Calculated properties

We ran DFT-PBEsol on ordered Mg$_{2}$Ta$_{0.5}$Nb$_{0.5}$N$_{3}$ (space group Cm) (at 10 GPa) and found that its calculated E$_{g}$^dir is 1.782 eV. When TaLiNaCsS$_{4}$ (space group I$\bar{4}$) (at 2 GPa) is calculated with DFT-PBEsol, the V/N is 25.0 Å³ per atom. We ran DFT-r2SCAN on Al$_{2}$Ga$_{5}$P$_{3}$Sb$_{4}$ (space group R3m) ((0001) in-plane biaxial strain of +3%, no out-of-plane cell relaxation) and found that its nearest-neighbor distance averaged over all atoms is 2.518 Å, its smallest first-neighbour distance of gallium is 2.391 Å and its maximum first-shell bond length around gallium is 2.680 Å. We ran TM on ordered NbGa$_{0.5}$Al$_{1.5}$ (space group R$\bar{3}$m) and found that its ΔE$_{f}$ is -0.33 eV atom⁻¹. When GaPtFeMn (space group F$\bar{4}$3m) (in the MnFeNiGa lattice) is calculated with MACE-MPA-0 (machine-learned potential) (remark: without LO-TO splitting), the highest optical phonon frequency at Γ is 273 cm-1. We ran optB88-vdW on Zn2Al (space group I4/mmm) and found that its electronic DOS in a window of about ±0.2 eV centered on the Fermi energy is 0.275 states/eV per atom and its Fermi velocity averaged over the Fermi surface is 13.32 10⁵ m/s. We ran DFT-PBEsol on güggenite (Cu$_{2}$MgO$_{3}$) and found that its V/N is 10.0 Å³ per atom. Experimentally, Cu2MgO3 (Pmmn) has a volume of 9.94 Å³/atom (diffraction). We ran DFT-PBEsol on AgCuCa$_{10}$ (space group I4/mmm) and found that its electronic DOS in a window of about ±0.4 eV centered on the Fermi energy is 1.040 states/eV per atom. We ran DFT-r2SCAN on Zn2Sc3InO8 (space group R-3m) (on the lattice of Zn2Al3InO8) (remark: without LO-TO splitting) and found that its highest optical phonon frequency at Γ is 787 cm-1. When ordered TiPtS$_{3}$Te$_{0.5}$Se$_{0.5}$ (space group Cm) (in the Sn$_{2}$Pt$_{2}$S$_{6}$TeSe lattice) is calculated with rVV10, the minimum optical phonon frequency ω$_{min}$ at the Γ point (imaginary modes negative) is -25.05 cm-1. When Al$_{4}$Ir$_{5}$RuMo$_{2}$ (space group I4/mmm) (uniaxial strain ∥ [100]: -0.8%) is calculated with DFT-r2SCAN (remark: without LO-TO splitting), the highest optical phonon frequency at Γ is 394 cm-1. When Li2BaGeO4 (space group I-42m) is calculated with DFT-r2SCAN, the calculated E$_{gap}$ is 4.61 eV. We ran r2SCAN+rVV10 on Sc$_{3}$C$_{2}$ (space group P$\bar{3}$m1) (at 10 GPa) and found that its V/N is 13.7 Å³ per atom. When Na2ZnGeSeS3 (space group Cm) is calculated with DFT-PBEsol, the V/N is 21.8 Å³ per atom. When PdAgMn$_{4}$Nb$_{6}$ (space group I4/mmm) is calculated with DFT-r2SCAN, the ΔE$_{f}$ is 0.06 eV atom⁻¹. When GaZnIr$_{2}$ (space group P4/mmm) is calculated with DFT-PBEsol (remark: without LO-TO splitting), the highest optical phonon frequency at Γ is 251 cm-1. We ran DFT-HSE06 on WNbGeSi3 (space group Cm) and found that its electronic DOS in a window of about ±0.2 eV centered on the Fermi energy is 0.213 states/eV per atom. We ran DFT-HSE06 on ZrMg$_{2}$N$_{2}$ (space group P$\bar{3}$m1) (remark: without LO-TO splitting) and found that its highest optical phonon frequency at Γ is 493 cm-1. When SnHg2ZnTe4 (space group P3m1) is calculated with GW (G₀W₀@HSE06) (remark: doubtful), the calculated E$_{g}$^dir is 0.696 eV. We ran DFT-PBEsol on Zn$_{2}$CdSeTe$_{2}$ (space group P2) ([010] axis strained by +2.4%, remaining dimensions unchanged) and found that its minimum optical phonon frequency ω$_{min}$ at the Γ point (imaginary modes negative) is 25.54 cm-1. We ran DFT-PBEsol on NbRu2Pt (space group P4/mmm) and found that its electronic DOS in a window of about ±0.2 eV centered on the Fermi energy is 0.765 states/eV per atom, its Fermi velocity averaged over the Fermi surface is 4.624 10⁵ m/s, its isotropic shear modulus μ (Hill approximation) is 174.6 GPa, its E$_{Hill}$ is 438.6 GPa, its single-crystal elastic constant C11 is 474.8 GPa and its single-crystal elastic constant C12 is 199.5 GPa. We ran DFT-PBEsol on Ag$_{3}$Ni$_{2}$ (space group R$\bar{3}$m) (remark: doubtful) and found that its magnetic moment per atom is 0.09 Bohr magnetons per atom. We ran r2SCAN0 on Sn$_{6}$SeTe$_{5}$ (space group C2/m) (in the Pb$_{6}$SeTe$_{5}$ lattice) and found that its calculated E$_{g}$^dir is 0.950 eV. We ran BLYP on ReW$_{2}$ (space group Cmmm) (remark: doubtful: it includes the strain energy of another functional's geometry) and found that its ΔE$_{f}$ is 0.09 eV atom⁻¹.